DFT results

## I$_{2}$Pb$_{2}$Te in #166
HSE06 results
calculated band gap: 1.99 eV

## C$_{2}$N$_{4}$Th in #139
HSE06 results
calculated band gap: 3.74 eV

## Cl$_{4}$Dy$_{2}$MgO$_{2}$ in #164
HSE06 results
remark: 4f levels left out
calculated band gap: 5.75 eV

## MgGeN2 in I-42d
r²SCAN+rVV10 results
calculated band gap: 3.18 eV
measured: MgGeN2 (Pna21): band gap 4.28 eV (film, optical transmittance)

## Al$_{3}$Pd$_{4}$Zn in #166
PBEsol results
calculated band gap: 0.00 eV

## I$_{4}$PbSn in #12
HSE06 results
calculated band gap: 2.53 eV

## La2BeO4 in Pnma
r2SCAN results
calculated band gap: 4.22 eV

## PtSnS in Pca21
HSE06 results
calculated band gap: 1.04 eV

## RbSc$_{5}$Te$_{8}$ in #12
HSE06 results
calculated band gap: 0.98 eV

## CuF$_{2}$O$_{2}$P in #63
HSE06 results
calculated band gap: 3.71 eV

## I$_{2}$Te$_{2}$Zn$_{3}$ in #115
HSE06 results
calculated band gap: 2.73 eV

## AlGa$_{2}$P$_{3}$ in #36
HSE06 results
calculated band gap: 2.32 eV